DFT results

r²SCAN predicts that Pt2B (Pnnm) (at 16 GPa) has a mean atomic volume of 12.4 Å³/atom.

PET-MAD-S 1.6 (machine-learned potential) gives MgAg₂GeSe₄ (C2) a mean atomic volume of 25.8 Å³/atom.

SevenNet-l3i5 (machine-learned potential) predicts that La₇O₅F₁₁ (C2) has a mean atomic volume of 15.7 Å³/atom.

HSE06+D3 predicts that NbCl₅ (P6₃/mmc) (remark: doubtful: two programs disagree under rev-vdW-DF2) has a mean atomic volume of 32.5 Å³/atom. In experiments on NbCl5 (C2/m), the volume is 26.79 Å³/atom (diffraction).

WC gives RuPd3 (Pm-3m) a mean atomic volume of 14.3 Å³/atom.

PBEsol gives ZnHg₃Te₄ (P-43m) a mean atomic volume of 32.7 Å³/atom.

r²SCAN gives RhSn2 (I4/mcm) a mean atomic volume of 19.8 Å³/atom. Experimentally, it has a volume of 19.25 Å³/atom (diffraction).

BLYP gives ZrPtSi (P-62m) a mean atomic volume of 17.5 Å³/atom. Measurements on ZrPtSi (Pnma) find a volume of 16.17 Å³/atom (295 K, diffraction).

PET-OMat-S (machine-learned potential) predicts that In₅Ga₃N₈ (C222) has a mean atomic volume of 11.9 Å³/atom.

PBEsol gives CoSn₂ (I4/mcm) ((100) in-plane biaxial strain of +1.6%) a mean atomic volume of 18.1 Å³/atom. As measured, unstrained CoSn2 (I4/mcm) has a volume of 18.42 Å³/atom (diffraction).

PBEsol gives KScRu₂O₆ (P4/mmm) (pressurized to 6 GPa) a mean atomic volume of 11.0 Å³/atom.

r²SCAN+D3(BJ) gives Mo₂VReS₈ (Imm2) ((010) in-plane biaxial strain of -1.2%) a mean atomic volume of 17.2 Å³/atom.

SCAN+rVV10 predicts that CO₂ (P4₂/mnm) has a mean atomic volume of 12.9 Å³/atom. Measurements on CO2 (Pa-3) find a volume of 14.82 Å³/atom (150 K, diffraction).

LAK predicts that TiV₂Mo (Fm-3m) has a mean atomic volume of 15.4 Å³/atom.

r²SCAN gives Na₅AgAs₂S₈ (Pm) (+0.75% uniaxial strain parallel to [010]) a mean atomic volume of 25.8 Å³/atom.

PBEsol gives PbHgTe₂ (C2/m) (R-3m-ordered) a mean atomic volume of 30.0 Å³/atom.

PBEsol gives Ta₃VC₂P₂ (P-3m1) a mean atomic volume of 12.6 Å³/atom.

PBEsol gives BeZn₂Se₂Te (P3m1) ((10-10) in-plane biaxial strain of +2.25%) a mean atomic volume of 23.0 Å³/atom.

HSE06 gives BaSiH₆ (Fm-3m) a mean atomic volume of 17.2 Å³/atom.

PBEsol gives SrCoCuGe₂ (I-4m2) a mean atomic volume of 17.6 Å³/atom.

rVV10 gives Mo₂TaS₆ (C2/m) a mean atomic volume of 19.4 Å³/atom.

CHGNet 0.3.0 (machine-learned potential) gives BeP₂ (P2₁/c) ((010) in-plane biaxial strain of +1%) a mean atomic volume of 16.2 Å³/atom.

PBEsol predicts that Mo₃Cr₃Ge₂ (R32) has a mean atomic volume of 13.3 Å³/atom.

HSE06+D3 predicts that CH₃Cl (Cmc2₁) (pressurized to 1.5 GPa) has a mean atomic volume of 10.7 Å³/atom.